First-principles data

Q: What does r²SCAN give for cubic Laves phase ThMg2?
A: The shear modulus G is 20.7 GPa, the E-modulus is 54.6 GPa, the lateral contraction ratio ν is 0.32, the D_calc is 5.95 g/cc, the B is 51.2 GPa and the universal elastic anisotropy (AU) is 0.20.

Task: estimate the r²SCAN+rVV10 result for C10H18O5 (space group C2, No. 5).
Answer: electron effective mass along the a axis 0.82 m_0 and electron effective mass along b 1.9 m_0

Q: What does r²SCAN give for La11In9Al4 (space group Cmmm, No. 65)?
A: The indium 5p occupation number per atom is 2.1, the DOS-weighted average of E − EF over occupied In 5p states is -1.65 eV, the aluminum 3p occupation number per atom is 2.0 and the DOS-weighted average of E − EF over occupied Al 3p states is -1.79 eV.

Task: estimate the r²SCAN result for Li2CdSiO4 (space group Pnma).
Answer: V/N 11.0 A^3/atom
Experimentally, it has a volume of 11.11 Å³/atom (diffraction).

Task: estimate the r²SCAN+rVV10 result for Ba2U3S9 (space group C2/c).
Answer: ΔEf -1.89 eV/atom

Task: estimate the HSE result for Cu2PdSi (space group I-4m2, No. 119).
Answer: calculated band gap 0.00 eV

Q: What does HSE give for AlHBr4 (space group C2/c, No. 15)?
A: The calculated band gap is 4.98 eV.

Q: What does r²SCAN give for RbCu4F8 (space group C2/m, No. 12)?
A: The μ0M is 0.15 T and the spin polarisation at the Fermi level is -100 %.

Q: What does r²SCAN+rVV10 give for ScInS3 (space group Cmc2_1, No. 36)?
A: The scandium 3d occupation number per atom is 1.5, the indium 5s occupation number per atom is 0.9, the indium 5s band centre (filled states only, valence band top at zero) is -6.41 eV, the indium 5p occupation number per atom is 1.5, the sulfur 3p occupation number per atom is 4.7 and the sulfur 3p band centre (filled states only, valence band top at zero) is -2.20 eV.

Q: What does r²SCAN give for Mg5Au3In (space group P6_3/mcm, No. 193)?
A: The V/N is 19.0 A^3/atom.

Task: estimate the r²SCAN result for KLiMgO2 (space group C2/m, No. 12).
Answer: ΔEf -2.13 eV/atom

Task: estimate the r²SCAN+rVV10 result for the 193Ir Mössbauer spectrum of BaIrAuSb2 (space group P4/nmm).
Answer: isomer shift (IS) at the Ir site relative to Ir metal -0.05 mm/s